Simulation summary

We ran r²SCAN+rVV10 on Y2Mn2O7 in Fd-3m (remark: doubtful: it includes the strain energy of another functional's geometry) and found that its formation energy per atom is -3.03 eV atom⁻¹.
Measurements on CuS (hexagonal, P63/mmc) find a formation enthalpy of -53 kJ/mol. We ran SCAN on CuS in Fm-3m (remark: doubtful: it includes the strain energy of another functional's geometry) and found that its formation energy per atom is -0.17 eV atom⁻¹.
We ran WC on rhombohedral La5O9Y in #146 and found that its formation energy per atom is -3.59 eV atom⁻¹.
When monoclinic Cd2NiSe4Zn in #6 is calculated with DFT (PBEsol) (remark: doubtful: it includes the strain energy of another functional's geometry), the formation energy per atom is -0.24 eV atom⁻¹.
When monoclinic ordered NbAs0.75P0.25 in #5 is calculated with PET-MAD-S 1.6+D3(BJ) (machine-learned potential), the formation energy per atom is -0.90 eV atom⁻¹.
We ran r²SCAN+SOC on HfGeSi in Fdd2 (remark: doubtful: it includes the strain energy of another functional's geometry) and found that its formation energy per atom is -0.43 eV atom⁻¹.
Experiment gives O4SiZr (I41/amd) a formation enthalpy of -2024 kJ/mol (298 K, NIST-JANAF thermochemical tables). We ran DFT (PBE) on cubic O4SiZr in #216 and found that its formation energy per atom is -2.96 eV atom⁻¹.
When trigonal PdPtTe2 in #164 is calculated with r2SCAN meta-GGA, the formation energy per atom is -0.30 eV atom⁻¹.
We ran PBE+U on orthorhombic BaFe2O9V2 in #36 and found that its formation energy per atom is -2.21 eV atom⁻¹.
When cubic CeZr3 in #221 is calculated with revPBE, the formation energy per atom is 0.12 eV atom⁻¹.
When Ca3NbCAs2 in P-6m2 is calculated with PW91 (remark: doubtful: it includes the strain energy of another functional's geometry), the formation energy per atom is -0.40 eV atom⁻¹.
Experimentally, AlN (P63mc) has a formation enthalpy of -76.1 kcal/mol (298 K, dissociation pressure). When hexagonal AlN in #194 is calculated with rVV10, the formation energy per atom is -1.03 eV atom⁻¹.
We ran MACE-MPA-0 (machine-learned potential) on cubic ordered Mg0.5Zn0.5Al2O4 in #216 and found that its formation energy per atom is -2.96 eV atom⁻¹.
We ran DFT (PBE) on orthorhombic C2Ge2PbSi3 in #35 and found that its formation energy per atom is 0.45 eV atom⁻¹.
We ran DFT (PBEsol) on orthorhombic LaNaO6Zr2 in #25 and found that its formation energy per atom is -3.26 eV atom⁻¹.
We ran DFT (PBE) on Sr2ZrHfO6 in Pmm2 and found that its formation energy per atom is -3.33 eV atom⁻¹.